Computed values

formula, space group, case, method, remark, result, observed
rhombohedral ordered Si₀.₂Ge₀.₈, R3̄m, P = 1.5 GPa, PBEsol, -, average volume per atom 21.7 Å^3/atom, -
BaCu4As2, R-3m, "+1.6% biaxial strain in the (0001) plane, other dimensions held", LDA, -, DOS within ~0.2 eV of EF 0.221 states/eV per atom, -
C4H6N2O4, P-1, at 3 GPa, rVV10, -, calculated E_gap 2.86 eV, -
tetragonal CdAuAgSiS₄, I4̄, -, HSE06, -, formation energy -0.46 eV atom⁻¹, -
orthorhombic ordered In₀.₂Al₀.₈P₀.₈As₀.₂, Imm2, -, SOGGA11, -, formation energy -0.63 eV atom⁻¹, -
tetragonal LiRbSe, P4/nmm, -, rev-vdW-DF2, without LO-TO splitting, highest-frequency Γ mode without LO–TO splitting 370 1/cm, -
monoclinic V₅MgO₁₂, C2, +2% strain applied along the [100] axis, HSE06, -, maximum first-shell bond length around magnesium 2.154 angstrom; average lateral strain -0.645 %, -
monoclinic HfBa₂Se₄, P2₁/m, -, r²SCANh, -, "calculated direct gap Eg,dir 3.097 eV", -
rhombohedral Si₇C₅Ge₂, R3m, -, LDA, -, DOS within ~0.4 eV of EF 0.182 states/eV per atom, -
NiAs-type magnesium telluride, P6₃/mmc, +1% strain applied along the [112̄0] axis, PBEsol, -, average volume per atom 25.9 Å^3/atom, unstrained MgTe (P63mc): volume = 32.42 Å³/atom (diffraction)
trigonal ordered Ga₀.₆₂₅Al₀.₃₇₅Te₀.₁₂₅Se₀.₈₇₅, P3m1, -, LDA, -, directionally averaged hole effective mass (harmonic mean) 0.257 m_0, -
Re5Ga, Cmmm, -, PBEsol, without LO-TO splitting, highest-frequency Γ mode without LO–TO splitting 212 1/cm, -
wurtzite zinc sulfide, P6₃mc, under +2.4% shear between [11̄00] and [112̄0], PBEsol, -, effective mass of electrons 0.17 m_0, unstrained ZnS (P63mc): electron mass = 0.28 m_e (experimental value quoted from Madelung's 1992 compilation)
trigonal TaVSiC₃, P3m1, -0.5% strain applied along the [11̄00] axis, PBEsol, -, average volume per atom 11.8 Å^3/atom, -
monoclinic WVNbTaTe₈, Cm, "biaxial ε∥ = +1.5%, (100) plane", r²SCAN+rVV10, doubtful, magnetization M 0.13 Bohr magnetons per atom, -
trigonal ordered W₀.₅Mo₀.₅AsBr, P3m1, "+2% biaxial strain parallel to (0001), zero out-of-plane strain", r²SCAN+D3(BJ), -, calculated E_gap 0.62 eV, -
orthorhombic Pt₃Pd₃V₂, Fmmm, -, r2SCAN, -, magnetization M 0.33 Bohr magnetons per atom, -
orthorhombic SnBa₃O₄, Pmm2, -, LDA, doubtful: it includes the strain energy of another functional's geometry, formation energy -2.48 eV atom⁻¹, -
hexagonal Nb₂SiC, P6₃/mmc, -, optB86b-vdW, -, DOS within ~0.2 eV of EF 0.349 states/eV per atom, -
monoclinic C₁₆H₂₈CuN₂O₂, C2/c, "biaxial ε∥ = -0.75%, (100) plane", HSE06+D3, -, cell length a 11.01 angstrom; unit-cell edge length b 9.684 angstrom; lattice parameter c 15.91 angstrom; crystal density 1.355 g/cm^3; mean nearest-neighbor separation 1.140 angstrom; d_min(C–first shell) 1.080 angstrom, -
rhombohedral Al₄HgP₄Te, R3m, -, HSE06, -, calculated E_gap 0.49 eV, -
Mg2Ir3Ga, R-3m, -, HSE06, -, formation energy -0.37 eV atom⁻¹, -
orthorhombic Sn₂PbBaO₆, Pmm2, "biaxial ε∥ = -4.5%, (010) plane", HSE06@PBE, -, "calculated direct gap Eg,dir 4.169 eV", -
RuPt3, P4/nmm, at 5 GPa, PBEsol+DMFT, -, largest screened d-shell local moment in the paramagnetic phase 0.134 μB; maximum equal-time d-shell moment 1.597 μB; quasiparticle mass enhancement 1.043, -